Simulation summary

TiTaAl6 [Cmmm]
functional: GGA-PBE
density of states within about 0.4 eV of the Fermi energy: 0.313 states/eV per atom

Nb [Im-3m], (001) surface, 13.2 Å film
functional: SevenNet-0 (machine-learned potential)
surface formation energy: 2.64 J m⁻²
expt.: Nb (Im-3m): mean surface energy 2.1 J/m² (high temperature, near melting point)

ordered Zr0.25Ti0.75Si2 [C222], neutral Si on the Ti site (site 2 of 2), 24-atom cell, from the pure elements
functional: DFT-LDA
remark: doubtful: it includes the strain energy of another functional's geometry
E_form: 4.19 eV

ordered GaAs0.8Sb0.2 [Imm2]
functional: PET-OMat-S (machine-learned potential)
bulk modulus B0: 55 GPa

MoNiP [P-62m], neutral Mo vacancy, 27-atom cell, from the pure elements
functional: PET-OMAD-S (machine-learned potential)
E_form: 0.73 eV

La3Al3N2O6 [Cm], neutral La on the Al site (3-fold site), 28-atom cell
functional: HSE06@PBE
calculated maximum bandgap in the neighbourhood of the Fermi energy: 3.822 eV
calculated E_LUMO − E_HOMO: 3.822 eV

ordered In0.75Ga0.25As [R3m], Sb incorporated on the As sublattice (site 4 of 4), 1 in 16
functional: r²SCAN
calculated E_LUMO − E_HOMO: 0.000 eV

PbSi3O8 [C2], neutral F interstitial, 24-atom cell
functional: GGA-PBE
total spin magnetic moment of the cell: 1 μB
maximum local spin moment: 0.489 μB

ordered Sb2Te0.5S2.5, 2D sheet
functional: PBEsol+D3(BJ)
remark: doubtful
CBM depth below vacuum: 4.23 eV

ZrTi2C3 [P-3m1], P incorporated on the C sublattice (next to 3 Ti and 3 Zr), 1 in 12
functional: SCAN
density of states within about 0.4 eV of the Fermi energy: 0.178 states/eV per atom

ScGaIn2O6 [R3]
functional: MACE-MPA-0 (machine-learned potential)
transverse elastic wave velocity in the polycrystal: 3.333 km/s
Debye temperature from elastic constants: 484.0 K

ordered In0.6Ga0.4As [Cm], (11-20) surface, 8.4 Å film
functional: GGA-PBEsol
CBM depth below vacuum: 3.98 eV

RbKSn2O3 [R-3m], neutral K-on-Rb antisite, under +1% of biaxial strain in the (0001) plane (on the ordered crystal's own axes), 28-atom cell, from the pure elements
functional: GGA-PBEsol
E_form: -0.03 eV

W4Ag [Fmmm]
functional: PET-OMat-S (machine-learned potential)
remark: without LO-TO splitting
highest optical phonon frequency at Γ: 200 cm-1

In4Al2As3Sb3 [P1], neutral Sb vacancy (next to 4 In), 24-atom cell, from the pure elements
functional: PBE+D3(BJ)
remark: doubtful: it includes the strain energy of another functional's geometry
E_form: 1.78 eV

TiTaAl2 [C2/m], neutral Al vacancy (next to 4 Al, 5 Ta and 3 Ti), 36-atom cell
functional: DFT-LDA
density of states within about 0.4 eV of the Fermi energy: 0.648 states/eV per atom

B1 SrS, (0 0 1) surface, 14.8 Å film
functional: GGA-PBEsol
calculated Eg (direct): 2.256 eV
expt.: bulk SrS (NaCl type, Fm-3m): smallest direct gap 4.83 eV (single crystal, 2 K, direct gap at X point)

HfZrBr4Cl4 [P2]
functional: PET-OMAD-S+D3(BJ) (machine-learned potential)
G_Hill: 7.71 GPa
Hill-averaged Young's modulus: 19.59 GPa
highest Γ-point phonon frequency of the simulation cell: 370.1 cm-1
alloy formation enthalpy from the P2 parent compounds HfZrCl8 and HfZrBr8: 0.269 meV/atom

YInAl10N12 [P-1]
functional: LAK
average volume per atom: 9.3 Å³ per atom

ordered Ge1.5Si1.5N4 [R-3m], Ga incorporated on the Ge sublattice, 1 in 6
functional: GGA-PBE
calculated maximum bandgap in the neighbourhood of the Fermi energy: 1.535 eV
calculated E_LUMO − E_HOMO: 0.000 eV

Ni2Cu5 [C2/m], (100) surface, 11.9 Å film
functional: GGA-PBE
surface formation energy: 1.86 J m⁻²

ordered InP0.5Sb0.5 [P3m1], neutral Sb on the In site (next to 1 P and 3 Sb), 36-atom cell
functional: GGA-PBE
calculated E_LUMO − E_HOMO: 0.000 eV

Ni2AgIn [P-6m2]
functional: r²SCAN
average volume per atom: 16.2 Å³ per atom

In3NPAs [P3m1], O incorporated on the N sublattice, 11.1% O
functional: GGA-PBEsol
density of states within about 0.4 eV of the Fermi energy: 0.109 states/eV per atom

Ba2LaNbO6 [C2/m], (010) surface, 12.3 Å film
functional: SevenNet-0 (machine-learned potential)
surface formation energy: 0.85 J m⁻²

Cs3AlO3 [P2_1/c], P incorporated on the O sublattice (site 2 of 3), 1 in 12
functional: r²SCAN
remark: doubtful: it includes the strain energy of another functional's geometry
substitution energy E_sub: 5.04 eV

HfSnS4 [P3m1], P incorporated on the S sublattice (site 3 of 4), 25% P
functional: PBE+D3(BJ)
calculated E_LUMO − E_HOMO: 0.000 eV

TiNiSi [P4/nmm]
functional: GGA-PBE
average volume per atom: 13.5 Å³ per atom
expt.: TiNiSi (Pnma): volume 13.19 Å³/atom (diffraction)

W2MoS3Se3 [Cm]
functional: PET-OMAD-S (machine-learned potential)
remark: doubtful: it includes the strain energy of another functional's geometry
ΔEf: -0.77 eV/atom

NbP [I41md], neutral Nb vacancy, 36-atom cell, P-rich
functional: GGA-PBEsol
E_form: 2.61 eV

Hf2MoSiC4 [P3m1], Ta substituting for Hf (site 1 of 2), 1 in 8
functional: GGA-PBE
remark: doubtful: it includes the strain energy of another functional's geometry
substitution energy E_sub: 0.39 eV

ScYSi2O7 [C2]
functional: MS2
electron effective mass: 1.77 m₀